Simulation summary

* ordered Mg0.5Zn0.5Se (P3m1), biaxially strained by +1.6% in the (0001) plane, cell otherwise fixed: PET-MAD-S 1.6 (machine-learned potential) (remark: without LO-TO splitting) highest optical phonon frequency at Γ 282 cm-1
* STeW, 2D slab: GGA-PBE (remark: doubtful) ionization potential 4.29 eV
* SnO2 (R32): rigid-ion Morse (force field) B0 30 GPa; vs experiment: SnO2 (P42/mnm): bulk modulus 212.3 GPa (single crystal, 298 K, ultrasonic pulse superposition)
* cubic perovskite calcium titanium oxide, Cmmm symmetry prior to relaxation: r²SCAN density 3.930 g/cm³, ⟨dNN⟩ 2.089 Å, lattice parameter a 3.858 Å, d_min(Ti–any atom) 1.929 Å; vs experiment: a = 3.81 Å (perovskite (E2_1), indexed as cubic perovskite type); CaTiO3 (Pnma): density 4.1 g/cm³ (293 K)